Computed values

| formula | space group | system | observed | functional | remark | result |
|---|---|---|---|---|---|---|
| La2ScAlO6 | P4/mmm, No. 123 | - | - | DFT (PBEsol) | - | mean atomic volume 11.9 Å³/atom |
| Pt2Pd2GeV | Pmmm | - | - | DFT (PBEsol) | - | calculated density 12.71 g/cm^3; average nearest-neighbor distance 2.517 Å; lattice parameter along the a axis 3.254 Å; b-axis lattice constant 4.338 Å; c-axis length 6.722 Å; average distance from the V site to its 8 nearest neighbors 2.540 Å |
| matlockite (PbFCl) | P4/nmm, No. 129 | under biaxial strain of -1.5% in the (001) plane | unstrained PbFCl (P4/nmm): volume = 20.32 Å³/atom (diffraction) | DFT (PBEsol) | - | mean atomic volume 19.5 Å³/atom |
| Y2ScAlN4 | R-3m | +1.5% biaxial strain in the (10-10) plane | - | HSE06 hybrid DFT | doubtful: it includes the strain energy of another functional's geometry | ΔE vs. the undeformed cell 11.08 meV atom⁻¹ |
| ScInSn | F-43m, No. 216 | - | - | DFT (PBE) | - | calculated density 5.571 g/cm^3; average nearest-neighbor distance 2.998 Å; lattice parameter along the a axis 6.925 Å; average distance from the In site to its 8 nearest neighbors 2.998 Å |
| Sc2TiN2O2 | P-6m2, No. 187 | - | - | DFT (PBEsol) | - | formation energy from the elements -2.28 eV atom⁻¹ |
| Ti3Fe3Sn2 | P-6m2, No. 187 | in the Mn3Fe3Sn2 lattice | - | DFT (PBEsol) | - | average nearest-neighbor distance 2.564 Å; average distance from the Ti site to its 12 nearest neighbors 2.645 Å |
| Pb2Cd3S4Se | Imm2 | -0.75% biaxial strain in the (001) plane | - | rev-vdW-DF2 | - | computed electronic band gap 0.85 eV |